Computed values

Formula; Symmetry; System; Method; Remark; Result; experiment
PbS2; Pnnm, No. 58; -; rSCAN; -; V/N 28 A^3/atom; -
HfLi3CuZn; R3m, No. 160; -; PBEsol; -; V/N 14 A^3/atom; -
Mg2V3O8; P6_3mc, No. 186; keeping the Mg2Mo3O8 lattice; r2SCAN; -; maximum local spin moment 0.874 μB; -
CaCdCu; P4/nmm, No. 129; -; r2SCAN; -; heat of formation -0.1 eV atom⁻¹; -
rock-salt PbTe; Fm-3m, No. 225; -; DD-RSH-CAM; -; calculated minimum direct band gap 1.039 eV; smallest direct gap = 0.32 eV (rocksalt, 300 K, direct)
Sr2Cu2ZnO2Se2; I4/mmm; -; LDA; -; calculated minimum direct band gap 0.846 eV; band gap = 2.16 eV (powder, diffuse reflectance)
ZrCo2In; Immm; -; HSE06; doubtful; V/N 17 A^3/atom; -
LuCuCd; P63/mmc; -; PBEsol; -; bulk modulus K 79 GPa; -
InAl3PSb3; R3m, No. 160; uniaxially strained by -2% along [11-20]; PET-OMAD-S+D3(BJ) (machine-learned potential); -; lowest optical-branch frequency at the BZ center (negative for an imaginary mode) 36.41 cm-1; -
Ag2ZnSiO4; I-4; -; r²SCAN+D3(BJ); doubtful: it includes the strain energy of another functional's geometry; heat of formation -1.6 eV atom⁻¹; -
Co2SnPb3; Fmm2; -; WC; -; density of electronic states g(E) within roughly 0.4 eV on either side of the Fermi level 0.861 states/eV per atom; -
ScGaN2; R-3m; +0.8% uniaxial strain along [11-20]; PBEsol; -; V/N 10 A^3/atom; -
HgSiF6; R-3; -; HSE06; -; heat of formation -2.7 eV atom⁻¹; -
InGa4AlN6; P3m1, No. 156; -; PET-MAD-S 1.6 (machine-learned potential); -; "VRH shear modulus G 97.64 GPa; modulus of elasticity (Hill average) 248.6 GPa; elastic stiffness c11 324.4 GPa; elastic stiffness c12 122.5 GPa; elastic stiffness c13 94.17 GPa; elastic stiffness c33 372.9 GPa"; -
ordered TiTe2.5S0.5; Pm, No. 6; -; rVV10; -; V/N 27 A^3/atom; -
chalcopyrite AgAlSe2; I-42d, No. 122; uniaxially strained by +1% along [001]; PBEsol; without LO-TO splitting; highest-frequency Γ mode without LO–TO splitting 352 cm-1; -
Ga3Al2BAs6; P3m1, No. 156; +1.6% biaxial strain parallel to (0001); HSE06; -; "a-axis length 3.984 angstrom; c-axis length 19.16 angstrom; density 4.564 g/cm3; mean nearest-neighbour (NN) spacing 2.377 angstrom; smallest first-neighbour distance of arsenic 2.060 angstrom; d_max from As to its first coordination shell 2.467 angstrom"; -
L21 TiFe2Sn; -; -; HSE06; -; calculated minimum direct band gap 1.632 eV; -
Ga2SiTe; I-42d, No. 122; -; PBEsol; -; V/N 25 A^3/atom; -
MgCu2Se2; R-3m, No. 166; -; revTPSS; -; calculated E_gap 0.3 eV; -
BeCd4SeTe4; R3m; -; vdW-DF3-opt1; -; calculated minimum direct band gap 0.514 eV; -
ordered Si0.5Ge0.1Sn0.4; I-4m2, No. 119; at 8 gigapascals; HSE06; -; lowest optical-branch frequency at the BZ center (negative for an imaginary mode) 53.58 cm-1; -
TaWAu8; Cmmm, No. 65; -; r2SCAN; -; "density 18.70 g/cm3; mean nearest-neighbour (NN) spacing 2.859 angstrom; a-axis length 4.073 angstrom; b-axis lattice constant 20.76 angstrom; c-axis length 4.076 angstrom; average of the 12 shortest interatomic distances from the W site 2.856 angstrom"; -
graphite (C); P6_3/mmc, No. 194; initial structure: P63/mmc; rev-vdW-DF2; without LO-TO splitting; highest-frequency Γ mode without LO–TO splitting 1566 cm-1; highest zone-centre phonon = 1588 cm⁻¹ (hexagonal graphite, infrared spectroscopy)